Simulation summary

## ZnIn₃PSe₄ (P1, triclinic)
hybrid DFT (HSE06) results
ΔEf: -0.64 eV/atom

## Ti₂TaSi₆ (C222, orthorhombic)
WC results
DOS within ~0.2 eV of EF: 0.301 states/eV per atom

## FeCu3C6N6 (P-31m)
PET-OMat-S (machine-learned potential) results
remark: doubtful: it relaxed to a cell whose proportions differ from the given one's by over 8%
mean atomic volume: 17.3 Å³ per atom

## Li2GeSiS4 (Fmm2)
PET-OMat-S (machine-learned potential) results
remark: without LO-TO splitting
highest-frequency Γ mode without LO–TO splitting: 505 cm^-1

## Hf₅BN₄ (I4/m, tetragonal), external pressure of 1.5 GPa
DFT-PBEsol results
mean atomic volume: 11.8 Å³ per atom

## RbCdIrBrCl5 (P1)
HISS results
polycrystalline shear modulus in the Voigt-Reuss-Hill approximation: 7.33 GPa
Hill-averaged Young's modulus: 19.39 GPa
highest Γ-point phonon frequency of the simulation cell: 329.9 cm^-1
mixing energy relative to RbCdIrCl₆ and RbCdIrBr₆ in the P312 structure: 0.128 meV per atom
Poisson's ratio (Hill): 0.322
aggregate compressional wave velocity VP: 2.673 km s⁻¹

## seifertite (silicon(IV) oxide) (Pbcn, orthorhombic)
DD-RSH-CAM results
calculated E_gap: 9.93 eV
experiment: SiO2 (amorphous, fused silica): band gap 9.0 eV (298 K)

## Cu3Ag3Al2 (P-62m)
hybrid DFT (HSE06) results
calculated E_gap: 0.00 eV

## K₄Cu₄Se₃S (Imm2, orthorhombic)
hybrid DFT (HSE06) results
mean atomic volume: 24.0 Å³ per atom

## HgMnSSe (Cm, monoclinic)
DFT-PBEsol results
remark: not the ground state
mean atomic volume: 24.6 Å³ per atom

## titanium digermanide (Fddd, orthorhombic), using the TiSi₂ cell parameters
DFT (r2SCAN) results
average nearest-neighbor distance: 2.538 Å
mean distance d_avg of the 10 nearest atoms from the Ge site: 2.665 Å

## columbium (Fddd, orthorhombic), +1.5% equibiaxial strain in (010)
DFT (r2SCAN) results
lowest optical-branch frequency at the BZ center (negative for an imaginary mode): 51.23 cm^-1

## Li₃Au₃H₄F₂ (Cm, monoclinic)
DFT (r2SCAN) results
mean atomic volume: 11.5 Å³ per atom

## Cu₂Sc₂STe₃ (C2, monoclinic), +1.5% equibiaxial strain in (100)
optPBE-vdW results
mean atomic volume: 24.4 Å³ per atom

## MgWCl₆ (R3̄, rhombohedral)
HSEsol results
remark: doubtful: the run may have ended in a false, metastable or unconverged electronic or spin state
lowest optical-branch frequency at the BZ center (negative for an imaginary mode): -129.0 cm^-1

## cubic perovskite CsMgCl3 (Pm-3m)
BEEF-vdW results
calculated lowest direct band-gap energy E_dir: 4.328 eV
experiment: CsMgCl3 (P63/mmc): band gap 8.5 eV